{"compound": "KAs4O6Cl", "space_group": "No. 191", "method": "PET-MAD-S 1.6 (machine-learned potential)", "cell volume per atom [Å^3/atom]": 17.8, "experiment": "volume 17.68 Å³/atom (diffraction)"}
{"compound": "Li2ZnCdIn2Se6", "space_group": "P1", "method": "sX-LDA", "cell volume per atom [Å^3/atom]": 24.9}
{"compound": "CdSbI", "space_group": "No. 11", "method": "PET-OMAD-S+D3(BJ) (machine-learned potential)", "remark": "doubtful", "cell volume per atom [Å^3/atom]": 35.2}
{"compound": "Ta3W2Mo", "space_group": "Cmmm", "method": "PET-OMat-S (machine-learned potential)", "cell volume per atom [Å^3/atom]": 17.0}
{"compound": "Cs2PuCl6 (dicesium plutonium hexachloride)", "space_group": "No. 164", "method": "r²SCAN", "cell volume per atom [Å^3/atom]": 33.1, "experiment": "volume 32.26 Å³/atom (diffraction)"}
{"compound": "CSi2Ge2", "space_group": "Cm", "method": "r²SCAN", "cell volume per atom [Å^3/atom]": 16.8}
{"compound": "ScZr4Cu", "space_group": "No. 123", "method": "PET-MAD-S 1.6 (machine-learned potential)", "cell volume per atom [Å^3/atom]": 21.7}
{"compound": "Cs2P2SO5", "space_group": "No. 44", "method": "PBEsol+D3(BJ)", "cell volume per atom [Å^3/atom]": 21.2}
{"compound": "stibnite antimony(III) sulfide", "space_group": "No. 62", "method": "r²SCAN+rVV10", "cell volume per atom [Å^3/atom]": 24.7, "experiment": "volume 24.22 Å³/atom (128 K, diffraction)"}
{"compound": "rock-salt zinc(II) oxide", "system": "-0.5% [111] uniaxial strain", "method": "PET-OMat-S (machine-learned potential)", "cell volume per atom [Å^3/atom]": 10.2, "experiment": "unstrained ZnO (P63mc): volume 11.90 Å³/atom (293 K, diffraction)"}
{"compound": "Ca2Cu2Sn", "space_group": "Cmmm", "method": "r²SCAN", "remark": "doubtful: it relaxed to a cell whose proportions differ from the given one's by over 8%", "cell volume per atom [Å^3/atom]": 22.3}
{"compound": "ordered Hf0.5Zr0.5O2", "space_group": "No. 115", "method": "LDA", "cell volume per atom [Å^3/atom]": 10.7}
{"compound": "Cu2ZnSnSe4 (copper zinc tin selenide)", "space_group": "No. 121", "system": "-2% (110) biaxial strain", "method": "LDA", "cell volume per atom [Å^3/atom]": 21.6, "experiment": "unstrained Cu2ZnSnSe4 (I-42m): volume 22.93 Å³/atom (diffraction)"}
{"compound": "Cd4STe3", "space_group": "C2/m", "method": "PBEsol", "cell volume per atom [Å^3/atom]": 25.2}
{"compound": "Cd3HgSTe3", "space_group": "No. 6", "method": "PET-OMAD-S (machine-learned potential)", "cell volume per atom [Å^3/atom]": 31.8}
{"compound": "GeSi4C4Sn", "space_group": "I-4", "method": "HSE06", "cell volume per atom [Å^3/atom]": 13.0}